| Compound | Space group | measured | Theory | V/N [Å³ per atom] |
|---|---|---|---|---|
| InP | - | volume 25.27 Å³/atom (diffraction) | PBE | 26.4 |
| Cd2HgZnS2Se2 | Aem2 | - | PBEsol | 25.1 |
| TaTiRu2 | P4/mmm, tetragonal | - | PET-OMat-S (machine-learned potential) | 15.3 |
| Sc2O3 | P-3m1 | Sc2O3 (Ia-3): volume 11.80 Å³/atom (diffraction) | PBEsol | 10.9 |
| MgZnSnGeO6 | R3, rhombohedral | - | r2SCAN | 10.6 |
| wurtzite ZnO | P63mc | volume 11.80 Å³/atom (diffraction) | PET-OMAD-S (machine-learned potential) | 11.8 |
| NiAs-type NiBi | P63/mmc, hexagonal | - | LDA | 18.6 |
| ZrTiGe2Si2 | C2 | - | PBEsol | 15.8 |
| beta-Ga2O3 | - | volume 10.44 Å³/atom (273 K, diffraction) | CHGNet 0.3.0 (machine-learned potential) | 11.0 |
| HfZr2CN2 | Immm, orthorhombic | - | PET-MAD-S 1.6 (machine-learned potential) | 12.3 |
| KCoMnAs2 | I-4m2, tetragonal | - | PBEsol | 19.4 |
| Ba2SrTi3O9 | P-3m1 | - | rigid-ion Morse (force field) | 12.6 |
| ZnBi2O6 | Pmn21, orthorhombic | - | PBE | 14.0 |
| TaSiC2 | R3m, rhombohedral | - | PET-OMat-S (machine-learned potential) | 12.4 |
| LaScBiAlO6 | R3, rhombohedral | - | SevenNet-0 (machine-learned potential) | 13.4 |
| InGaSc2O6 | Cm, monoclinic | - | MACE-MPA-0 (machine-learned potential) | 12.2 |